formula  space group  system  theory  remark  result  observed
Hg1 K2 Se4 Sn1  I-42m  at 2 GPa  PBEsol  without LO-TO splitting  top zone-centre optical mode 238 1/cm  -
Br1 Cl3 K1 Rb1 Tl2  Pm  -  PBEsol  -  bulk modulus K 19 GPa  -
Sr2ZrTiN4  P4mm  -  vdW-DF-cx  -  V/N 15 A^3/atom  -
ordered W2Al0.5Ga0.5  Cmmm  -  HSE06  -  V/N 15 A^3/atom  -
Cl4 Cs1 Pd1 Rb1  Pmmm  -  r2SCAN  doubtful  hole effective mass m_h* harmonically averaged over directions 4.787 m_e  -
Ga1 In1 S1 Te2  Cc  -  r²SCAN+D3(BJ)-ATM  -  static dielectric constant κ 12  -
Sn4S3Se  I4/mmm  -  r²SCAN+SOC  -  formation enthalpy -0.4 eV per atom  -
N1 Si1 Ti2  R3m  -  SevenNet-l3i5 (machine-learned potential)  -  lowest zone-centre optic mode frequency (negative when imaginary) 179.8 1/cm  -
K1 Te2 Y1  R3m  -  r²SCANh  -  computed minimum direct band gap 2.998 eV  -
NaZnSeH  R-3m  -  r2SCAN  -  static dielectric constant κ 10  -
Nb1 Pd4  I4/m  -0.5% biaxial strain in the (001) plane  PBEsol  without LO-TO splitting  top zone-centre optical mode 204 1/cm  -
H3SBr  R3m  -1.5% uniaxial strain along [1-100]  BEEF-vdW  doubtful: it relaxed to a cell whose proportions differ from the given one's by over 8%  E(ε) − E(0) 0.084 meV atom⁻¹; uniaxial stress (+ tensile, − compressive) -0.154 GPa  -
Cu2MgSiSe2Te2  C2  -  PET-MAD-S 1.6 (machine-learned potential)  -  bulk modulus K 57 GPa  -
YGaF6  Fm-3m  -  HSE06  -  computed minimum direct band gap 8.996 eV  -
Fe2 O5 Sr3  Immm  at 4 GPa  SevenNet-l3i5 (machine-learned potential)  without LO-TO splitting  top zone-centre optical mode 484 1/cm  -
Fe3 Ga2 In1 Nb3 Ni3  Imm2  -  r²SCAN+rVV10  -  formation enthalpy -0.2 eV per atom  -
Br1 Ca1 Cs1 I3 Tl1  Imm2  -  HSE06  without LO-TO splitting  top zone-centre optical mode 215 1/cm  -
N4 Sc2 Zr3  P-3m1  -  PBEsol  -  lowest zone-centre optic mode frequency (negative when imaginary) 49.19 1/cm  -
Cu3 Mg2 S4 Te1  R3m  -  r2SCAN  without LO-TO splitting  top zone-centre optical mode 405 1/cm  -
ordered Mo0.25W0.75  Immm  +2% biaxial strain in the (010) plane, other dimensions held  r2SCAN  without LO-TO splitting  top zone-centre optical mode 237 1/cm  -
Ca3PbS4  P4/mmm  -  r2SCAN  -  V/N 24 A^3/atom  -
Cd1 P1 Se1 Te2  C2/m  -  HSE06+D3  without LO-TO splitting  top zone-centre optical mode 452 1/cm  -
Nb5 Pd1  Cmmm  -2% biaxial strain in the (010) plane  r2SCAN  -  V/N 17 A^3/atom  -
As4 B2 Ga3 N1  R3m  -  SCAN+rVV10  -  formation enthalpy 0.0 eV per atom  -
Be1 Cd1 Se1 Te3 Zn2  Pm  at 4 GPa  r2SCAN  without LO-TO splitting  top zone-centre optical mode 496 1/cm  -
S4 Se2 Sn2 Te1  C2  -  r²SCAN+D3(BJ)  -  V/N 25 A^3/atom  -
Ga1 Lu2  I4/mmm  -  r2SCAN  -  electronic density of states near the Fermi level (within about 0.2 eV) 0.662 states/eV per atom; average v_F 3.801 10⁵ m/s; orientationally averaged unscreened plasma frequency 3.729 eV; intraband plasma frequency ω_p (E ∥ ab) 4.251 eV; c-axis Drude plasma frequency 2.360 eV; (ρλ)_avg over directions 17.63 10⁻¹⁶ Ω m²  -
As4 Cl4 S1 Se3  Cm  -  rSCAN  doubtful: it includes the strain energy of another functional's geometry  AsSCl–AsSeCl mixing energy (P21/m endmembers as reference) -3.478 meV atom⁻¹  -
Al1 B2 N3  P3m1  +1% biaxial strain in the (11-20) plane  LDA  -  V/N 7 A^3/atom  -
In2 Se4 Zn1  P-42m  -1% biaxial strain in the (001) plane  vdW-DF3-opt1  -  V/N 26 A^3/atom  unstrained In2 Se4 Zn1 (I-4): volume 26.60 Å³/atom (diffraction)
Pt3 Ta1  P4/mmm  -  PBEsol  -  lowest zone-centre optic mode frequency (negative when imaginary) 81.39 1/cm; basal-plane resistivity due to electron-phonon scattering at room temperature 7.973 μΩ·cm; 300 K lattice-scattering resistivity along c 26.99 μΩ·cm; electron-phonon coupling constant λ 0.440; 300 K electron mean free path 7.211 nm  -
Ag1 F5 Rb2  P4/mmm  -  r²SCAN+rVV10  -  formation enthalpy -2.2 eV per atom  -